Computed values

Q: What does GFN1-xTB (tight binding) give for ordered Si<sub>0.5</sub>Ge<sub>0.25</sub>Sn<sub>0.25</sub> (Pm) (under biaxial strain of +4.5% in the (010) plane, other dimensions fixed) (remark: without LO-TO splitting)?
A: The highest zone-center phonon is 417 cm⁻¹.

Q: What does GFN1-xTB (tight binding) give for zinc blende AlAs (-2.4% axial strain in the [001] direction)?
A: The volume is 22 Å³ per atom.
In the lab, unstrained AlAs (F-43m) shows a volume of 22.67 Å³/atom (diffraction).

Q: What does PBEsol give for Sn4GeSeTe4 (R3m) (-1.2% biaxial strain in the (0001) plane)?
A: The strain normal to the (0001) plane is 1.321 %.

Task: estimate the optB88-vdW result for TaMoSe<sub>4</sub> (tantalum molybdenum selenide) (Cm).
Answer: calculated band gap 0.0 eV

Task: estimate the PBE+D3(BJ) result for Bi6 Se5 Te1 (P3m1) (under biaxial strain of -1.5% in the (0001) plane, other dimensions fixed).
Answer: calculated band gap 0.0 eV

Task: estimate the PET-OMat-S (machine-learned potential) result for CdZn3S3Se (P3m1) (+4.5% biaxial strain in the (0001) plane).
Answer: volume 24 Å³ per atom

Q: What does PBE give for monoclinic InGaO<sub>3</sub>?
A: The mean distance from the In site to its 6 nearest neighbours is 2.204 Å.

Q: What does PW91 give for Li2TaNbO6 (C2/m) (remark: doubtful: it includes the strain energy of another functional's geometry)?
A: The formation energy is -2.7 eV per atom.

Task: estimate the LDA result for MgO (Fm-3m) (-0.8% uniaxial strain along [111]).
Answer: volume 9 Å³ per atom
In experiments on unstrained MgO (Fm-3m), the volume is 9.34 Å³/atom (diffraction).

Q: What does MACE-MPA-0 (machine-learned potential) give for InBPBi (Pmm2) (remark: doubtful: it relaxed to a cell whose proportions differ from the given one's by over 8%)?
A: The volume is 23 Å³ per atom.

Task: estimate the PBEsol result for CuO (copper oxide) (P6<sub>3</sub>mc).
Answer: lowest optical phonon at the zone centre (negative if imaginary) 73.03 cm⁻¹

Task: estimate the PBEsol result for InGaZnO4 (R3m) (-3% uniaxial strain along [0001]) (remark: doubtful).
Answer: hole mass (harmonic mean over directions) 1.049 m_e